First-principles data

At the HSE level, Hg substituting for Tl in Tl3CO3F (P63/m) (1 in 12) shows a computed widest gap near the Fermi level of 2.048 eV and a computed gap between filled and empty levels of 0.000 eV.
According to HSE, a neutral F interstitial in BeH2 (I-42d) (48-atom cell) has a computed widest gap near the Fermi level of 3.270 eV and a computed gap between filled and empty levels of 0.000 eV.
At the SCAN level, delafossite silver indium oxide (R-3m) shows a computed widest gap near the Fermi level of 0.631 eV and a computed gap between filled and empty levels of 0.631 eV. Experiment gives AgInO2 (R-3m) a band gap of 2.05 eV (3-layer polytype, powder, diffuse reflectance).
At the HSE level, Zr_{Mg} in akimotoite (magnesium metasilicate) (R-3) (1 in every 8 substituted) shows a computed widest gap near the Fermi level of 5.871 eV, a computed gap between filled and empty levels of 1.570 eV, a net spin moment of the cell of 2 μB and a largest spin moment on one atom of 0.943 μB. Experiment gives undoped MgSiO3 (enstatite, Pbca) a band gap of 8.8 eV (300 K, normal-incidence specular reflectance).
According to RS-DDH, monoclinic CaAl₂O₄ (monocalcium aluminate) (P2₁/m) has a computed widest gap near the Fermi level of 8.094 eV and a computed gap between filled and empty levels of 8.094 eV.
At the HISS level, Mg_{Mo} in molybdenum(VI) oxide-II (1 in every 8 substituted) shows a computed widest gap near the Fermi level of 4.439 eV, a computed gap between filled and empty levels of 4.439 eV, a net spin moment of the cell of 2 μB and a largest spin moment on one atom of 0.725 μB. Experiment gives undoped MoO3 (Pnma) a band gap of 2.8 eV (powder, diffuse reflectance).
According to HSE, P substituting for Se (site 4 of 4) in a sheet of ZrSn2S2Se4 (1 in 12) has a computed widest gap near the Fermi level of 1.062 eV and a computed gap between filled and empty levels of 0.000 eV.
At the r2SCAN0 level, As_{N} (site 2 of 3) in monoclinic C₃N₆Y₂ (C2/m) (16.7% As-doped) shows a computed widest gap near the Fermi level of 2.966 eV and a computed gap between filled and empty levels of 2.966 eV.
According to RS-DDH, MgCd3S4 (P3m1) has a computed widest gap near the Fermi level of 2.754 eV and a computed gap between filled and empty levels of 2.754 eV.
According to HSE, tetragonal AgF₆ScTl₂ (I4/m) has a computed widest gap near the Fermi level of 4.572 eV and a computed gap between filled and empty levels of 4.572 eV.
At the HSE level, Zn_{Cd} in wurtz-stannite CdCu₂S₄Si (1 in every 4 substituted) shows a computed widest gap near the Fermi level of 2.406 eV and a computed gap between filled and empty levels of 2.406 eV. Experiment gives undoped CdCu2S4Si (wurtz-stannite, Pmn21) a band gap of 2.45 eV (300 K, indirect).
According to r2SCAN+rVV10, chalcopyrite magnesium silicon arsenide (I-42d) has a computed widest gap near the Fermi level of 1.440 eV and a computed gap between filled and empty levels of 1.440 eV. Experiment gives MgSiAs2 (I-42d) an optical gap of 1.83 eV (at an unstated temperature).
At the HLE17 level, orthorhombic B₄P₃Sb (Amm2) shows a computed widest gap near the Fermi level of 1.122 eV and a computed gap between filled and empty levels of 1.122 eV.
At the HSE level, tetragonal As₇In₈Sb (P-4m2) shows a computed widest gap near the Fermi level of 0.274 eV and a computed gap between filled and empty levels of 0.274 eV.
At the HISS+SOC level, monoclinic Bi₂O₄Sr (C2/m) shows a computed widest gap near the Fermi level of 4.063 eV and a computed gap between filled and empty levels of 4.063 eV.
According to N12, Te_{Se} in monoclinic CuSeO₄ (copper selenate) (C2/c) (1 in every 6 substituted) (remark: doubtful) has a computed widest gap near the Fermi level of 1.062 eV.